According to r2SCAN meta-GGA, TaPt2 in Cmcm, orthorhombic has an average volume per atom of 15.8 Å³/atom. Experiment gives it a volume of 15.90 Å³/atom (diffraction).
According to r2SCAN meta-GGA, Pa3N4Te in R-3m, rhombohedral has a crystallographic density Dx of 10.48 g cm⁻³, a ΔE vs. competing phases of 46 meV atom⁻¹ and an E_coh per atom of 6.97 eV per atom.
According to r2SCAN meta-GGA, pyrochlore AlF3 has a shear modulus of elasticity of 62 GPa and a Young modulus of 149 GPa.
At the r²SCAN+rVV10 level, Hg3O2(SO4) in P31 shows a crystallographic density Dx of 8.50 g cm⁻³, a ΔE vs. competing phases of -42 meV atom⁻¹ and an E_coh per atom of 3.17 eV per atom. Experimentally, Hg3O2(SO4) (trigonal, P3121) has a density of 8.43 g/cm³ (calculated from X-ray cell).
At the G0W0@r²SCAN level, K3Mg2SbO6 in C2/m, monoclinic shows a computed QP gap at the G0W0 level of 6.16 eV.
At the r2SCAN meta-GGA level, CuScS2 in P3m1, trigonal shows a total magnetic moment per atom of 0.00 Bohr magnetons per atom.
At the r2SCAN meta-GGA level, CoWN2 in P63/mmc shows an E_f of -0.36 eV per atom.
According to r2SCAN meta-GGA, V5As2Se2 in C2/m, monoclinic has a total magnetic moment per atom of 0.00 Bohr magnetons per atom.
According to r2SCAN meta-GGA, interstitial H in CoRuGa2 in Fm-3m has a binding energy of a single interstitial H atom of -0.85 eV, a volume change on inserting one H atom of 3.0 Å³ and a Δμ_tot of the cell upon incorporation of a single H atom of 0.04 μ_B.
At the r2SCAN meta-GGA level, SrCaBe4Al4N8 in P4/m, tetragonal shows a crystallographic density Dx of 3.61 g cm⁻³, a ΔE vs. competing phases of 81 meV atom⁻¹ and an E_coh per atom of 5.32 eV per atom.
At the r2SCAN meta-GGA level, BaHf2S4 in P2_1/m, monoclinic shows a crystallographic density Dx of 5.98 g cm⁻³, a ΔE vs. competing phases of 50 meV atom⁻¹, an E_coh per atom of 5.76 eV per atom and a density of states at the Fermi level of 0.35 per eV per atom.
At the BEEF-vdW level, interstitial H in Ca6Mg23 in Fm-3m shows a Δμ_tot of the cell upon incorporation of a single H atom of 0.00 μ_B.
At the r2SCAN meta-GGA level, SrCaCuSF3 in P4/nmm, tetragonal shows an E_f of -3.10 eV per atom.
According to r2SCAN meta-GGA, the (10-1) Bi12RhTa2ReO28 surface in P1, triclinic has a surface energy σ of 0.58 J m-2.
At the r2SCAN meta-GGA level, HfZrN2 in P63/mmc shows a computed band gap Eg of 0.00 eV.
According to r2SCAN meta-GGA, U3Zr2C5 in C2/m has a bulk modulus of 163 GPa.
According to band alignment in G0W0 (on r²SCAN's bands), the (112) GaAsO4 surface in Cmcm, orthorhombic has a quasiparticle ionisation energy (IE) from G_0W_0 of 9.63 eV and a G0W0 electron affinity of the most stable surface of 4.68 eV.
At the r²SCAN+rVV10 level, Nb2SbSe2 in P2_1/m, monoclinic shows an E_f of -0.77 eV per atom.
At the r²SCAN+rVV10 level, Rb2BiSbTe4 in R-3m, rhombohedral shows a crystallographic density Dx of 5.59 g cm⁻³, a ΔE vs. competing phases of 1 meV atom⁻¹ and an E_coh per atom of 2.79 eV per atom.
According to r2SCAN meta-GGA, Li2NiMn3O8 in P4332 has an average volume per atom of 9.6 Å³/atom.
At the r2SCAN meta-GGA level, Rb2Zn3Sn2S8 in Cccm shows a crystallographic density Dx of 3.14 g cm⁻³, a ΔE vs. competing phases of 117 meV atom⁻¹ and an E_coh per atom of 3.23 eV per atom.
At the HSE06 hybrid DFT level, orthorhombic SiS2 shows a computed band gap Eg of 4.02 eV.
According to r²SCAN+rVV10, CuAlBPN4 in I-4, tetragonal has an average volume per atom of 8.5 Å³/atom.
At the r2SCAN meta-GGA level, a V_N[0] center in Sr3CoN3 in P6_3/m, hexagonal (N-rich limit) shows a ΔEf of 1.50 eV.
According to an optimally tuned hybrid (PBE-based), MgIn2SeS3 in P4_1, tetragonal has an optimally tuned short-range exact-exchange fraction of 30.2 % and a spread of the WF selected for tuning of 1.96 Å².
According to HSE06 hybrid DFT, K3Cu3As2S6 in P-1 has an average volume per atom of 27.8 Å³/atom.
According to r2SCAN meta-GGA, Ra2MgMoO6 in Fm-3m, cubic has a computed band gap Eg of 2.53 eV.
According to r2SCAN meta-GGA, the (101) Ca2MnO4 surface in Pbam, orthorhombic has a surface energy σ of 0.97 J m-2.
According to r2SCAN meta-GGA, BiRh2Te3 in Pc, monoclinic has a shear modulus of elasticity of 56 GPa and a Young modulus of 141 GPa.
At the r2SCAN meta-GGA level, Pd5B2 in C2/c shows a total magnetic moment per atom of 0.00 Bohr magnetons per atom.
At the r²SCAN+rVV10 level, Hf3TiGe7TcF32 in P1, triclinic shows a crystallographic density Dx of 4.70 g cm⁻³, a ΔE vs. competing phases of 96 meV atom⁻¹ and an E_coh per atom of 4.96 eV per atom.
According to r2SCAN meta-GGA, Sc3Rh5B2 in P4/mbm has a total magnetic moment per atom of 0.00 Bohr magnetons per atom.